Calculated properties

Crystal & Space group & Case & lab value & Method & Remark & Volume [Å³ per atom] \\
\hline
InCuO & P2/c & uniaxial strain ε = +3% along [100] & - & MACE-MPA-0 (machine-learned potential) & doubtful: it relaxed to a cell whose proportions differ from the given one's by over 8% & 18.5 \\
Ba3PBi & P-6m2 & - & - & AM05 & - & 47.9 \\
monoclinic NaOH & - & - & volume 10.98 Å³/atom (diffraction) & PET-MAD-S 1.6 (machine-learned potential) & - & 10.1 \\
Mg2ZnO3 & I4/mmm & biaxial ε∥ = -0.75%, (001) plane & - & DFT (PBE) & - & 9.7 \\
HfTi3O8 & Cmmm & uniaxial strain ε = -1.5% along [010] & - & PET-OMat-S (machine-learned potential) & - & 11.1 \\
TiVC2 & P4/mmm & - & - & DFT (r2SCAN) & - & 9.5 \\
HfZr2NbO8 & I-42m & - & - & DFT (PBEsol) & - & 10.9 \\
Cs2AuMnCl6 & P-3m1 & 8 GPa & - & DFT (PBE) & - & 23.0 \\
BiPd & Cmc21 & +1% biaxial strain in the (001) plane & unstrained BiPd (Cmc21): volume 20.90 Å³/atom (diffraction) & DFT (PBE) & - & 22.2 \\
Pt4GeSi3 & Pm & biaxial ε∥ = -2.4%, (100) plane & - & PET-OMat-S (machine-learned potential) & - & 15.4 \\
PbGe2C & R3m & -0.8% biaxial strain in the (11-20) plane & - & DFT (PBEsol) & - & 20.4 \\
HfZrS4 & I-4m2 & - & - & rev-vdW-DF2 & - & 22.9 \\